Computed values

crystal; space group; case; method; remark; result; measured
MgSnN2 (magnesium tin nitride); P3m1; (11-20) surface, 6.9 Å film; DFT (PBE); -; computed minimum vertical band gap 0.427 eV; bulk MgSnN2 (alloy, Fm-3m): band gap = 2.3 eV
ZnAs; Pbca; (010) surface, 11.0 Å film; PW91; -; E_vac − E_VBM 4.78 eV; -
rhombohedral elemental bismuth; R-3m; (11-20) surface, 13.7 Å film; optB88-vdW; doubtful: it includes the strain energy of another functional's geometry; specific surface energy 0.55 J/m^2; Bi (phase not stated): mean surface energy = 0.5 J/m² (513 K)
TiCoGe; P-62m; -; MACE-MPA-0 (machine-learned potential); -; atomic volume 13.8 Å^3/atom; -
ZnAl6SiN8; Pm; neutral interstitial Al, 32-atom cell; PBE+D4; -; "computed largest spacing between adjacent energy levels near the Fermi level 1.510 eV; computed HOMO-LUMO energy gap ΔEHL 0.000 eV"; -
CuTe2Cl; P21/c; sheet, 2 layers; PBE+D3; -; computed minimum vertical band gap 0.575 eV; -
NiCuAl; P3m1; (11-20) surface, 6.7 Å film; DFT (PBEsol); doubtful: it includes the strain energy of another functional's geometry; specific surface energy 1.70 J/m^2; -
GeBiSbSe4; R3m; sheet, 1 layer; PET-MAD-S 1.6 (machine-learned potential); doubtful: it includes the strain energy of another functional's geometry; E_form -0.25 eV/atom; -
AlBN2; Cm; (010) surface, 4.0 Å film; HSE06@PBE; -; computed minimum vertical band gap 2.479 eV; -
cubic boron monoarsenide; -; (110) surface, 15.3 Å film; DFT (PBE); -; E_vac − E_CBM 4.78 eV; -
InSb7; Im-3m; -; PET-OMAD-S (machine-learned potential); -; bulk modulus B 64 GPa; -
CdAs; Pbca; -; PET-OMat-S (machine-learned potential); -; atomic volume 24.9 Å^3/atom; -
ordered In0.5Ga0.5P; P3m1; neutral Ga vacancy (site 2 of 3), 36-atom cell, from the pure elements; MACE-MPA-0+D3(BJ) (machine-learned potential); -; E_f 3.20 eV; -
ordered Si0.5Ge0.25Sn0.25; P3m1; (11-20) surface, 4.1 Å film, hydrogen-capped; PW91; -; E_vac − E_VBM 5.49 eV; -
rock-salt lead monoselenide; Fm-3m; (001) surface, 12.2 Å film; DFT (PBEsol); -; E_vac − E_VBM 4.45 eV; -
GaVC2; P63mc; (11-20) surface, 8.2 Å film; DFT (PBE); -; E_vac − E_CBM 3.89 eV; -
SrAs; P-62m; (10-10) surface, 14.3 Å film; DFT (PBEsol); -; "mean nearest-neighbour (NN) spacing 2.814 angstrom; extent of the slab's atomic coordinates along the surface normal 11.85 angstrom; shortest interatomic contact 2.512 angstrom"; -
alpha-PbO2-type SnO2; Pbcn; (100) surface, 9.5 Å film; MACE-MPA-0 (machine-learned potential); -; specific surface energy 1.58 J/m^2; -
Cu2Al3; C2/m; (010) surface, 8.7 Å film; r2SCAN meta-GGA; -; DOS near EF (about ±0.2 eV) 0.328 states/eV per atom; -
ordered Li2Sr0.5Ca0.5Nb2O7; Amm2; -; DFT (PBEsol); doubtful: the cell and its end members may not have kept one structure; ΔE_mix vs. Cmcm Li2SrNb2O7 and Cmcm Li2CaNb2O7 2.532 meV atom⁻¹; -
Al3PAs2; P3m1; (11-20) surface, 7.9 Å film; vdW-DF-cx; -; E_vac − E_VBM 5.40 eV; -
delafossite silver indium oxide; R-3m; (11-20) surface, 8.2 Å film; DFT (PBEsol); -; E_vac − E_CBM 4.62 eV; -
CoTi; Pm-3m; (110) surface, 8.3 Å film; r2SCAN meta-GGA; doubtful: it includes the strain energy of another functional's geometry; specific surface energy 1.79 J/m^2; -
MnGa4; Im-3m; neutral Mn vacancy, 30-atom cell; DFT (PBE); -; "DOS near EF (about ±0.4 eV) 0.419 states/eV per atom; spin polarization near the Fermi level 7.86 %; total magnetization of the cell 1.929 Bohr magnetons; largest local magnetic moment (spin contribution) 1.216 Bohr magnetons"; -
Zr2N; P42/mnm; (100) surface, 5.4 Å film; DFT (PBE); -; DOS near EF (about ±0.2 eV) 1.289 states/eV per atom; -
NiAs-type PtSb; P63/mmc; (10-10) surface, 3.7 Å film; vdW-DF-C09; -; DOS near EF (about ±0.2 eV) 0.946 states/eV per atom; -
TiWC; P3m1; (11-20) surface, 4.5 Å film; DFT (PBEsol); -; "mean nearest-neighbour (NN) spacing 2.034 angstrom; extent of the slab's atomic coordinates along the surface normal 3.003 angstrom; shortest interatomic contact 2.009 angstrom"; -
rhombohedral bismuth(III) iodide; R-3; 2D form, 2 layers; HSE06 hybrid DFT; -; E_vac − E_CBM 3.79 eV; -
CdSn5O6; Pmm2; N substituting for O (site 1 of 4), 1 in 12; rVV10; -; DOS near EF (about ±0.4 eV) 0.119 states/eV per atom; -
In4NPAs2; P1; substitutional S on the N site, 1 in 4; MACE-MPA-0 (machine-learned potential); -; substitution energy E_sub -1.89 eV; -
TiTaSi4; F222; -; DFT (PBE); -; DOS near EF (about ±0.2 eV) 0.263 states/eV per atom; -
ordered In0.5Al0.5N; P3m1; substitutional Zn on the In site (site 2 of 3), 11.1% Zn; r2SCAN meta-GGA; doubtful; "total magnetization of the cell 0.003 Bohr magnetons; largest local magnetic moment (spin contribution) 0.000 Bohr magnetons"; -